Computed values

Al8P3As5 (space group Pm), -3.6% uniaxial strain along [001]
functional: HSE06@PBE
calculated smallest valence-to-conduction band gap at the same k-point: 1.849 eV

SrPbNb2O6 (space group P4/mmm), +3% biaxial strain in the (001) plane, other dimensions held
functional: PBE
mean nearest-neighbour (NN) spacing: 2.237 Å
distance from lead to the closest atom in its first coordination shell: 2.958 Å
longest Pb bond length in the first coordination shell: 2.963 Å

willemite-II Si3N4 (space group I-43d, no. 220), +2% (001) biaxial strain
functional: AM05
calculated band-gap energy: 3.8 eV
measured: unstrained Si3N4 (amorphous): band gap = 5.0 eV (298 K)

marcasite FeTe2 (space group Pnnm, no. 58)
functional: LDA
V/N: 20 A^3/atom
measured: volume = 21.44 Å³/atom (diffraction)